Computed values

CaV2O4 (P2/c) / r²SCAN+U / largest local moment: 1.47 Bohr magnetons / magnetization: 0.00 T / magnetic energy difference ΔE = E_other − EFM (lowest-energy other order): -65 meV per magnetic atom [experiment: CaV2O4 (low-temperature monoclinic distorted CaFe2O4 type, P21/c): ordered moment 1.3 μB (single crystal, for V, 4.2 K, zero-field 51V NMR)]
Ag3TeSe2 (Imm2), (101) surface / DFT (PBEsol) (remark: perhaps lowered by a distortion) / surface energy: 0.24 J/m^2
Ti(TeO3)2 (P21) / r²SCAN+rVV10 / E_f: -1.86 eV atom⁻¹
LiBeN (P4/nmm) / vdW-DF3-opt2 / density: 2.34 g/cm^3 / ΔE vs. competing phases: -81 meV atom⁻¹
Mg3Ta3W2Au4 (P4/mmm) / DFT (r2SCAN) / net spin moment: 0.00 μ_B/atom
Mg4P6ON12(211) (I-43m) / DFT (r2SCAN) (remark: may be polar) / surface energy: 2.25 J/m^2
NaAlSn5 (P21) / hybrid DFT (HSE06) / calculated VBM–CBM gap: 0.70 eV
V6O7 (R-3) / DFT (r2SCAN) / bulk elastic modulus: 185 GPa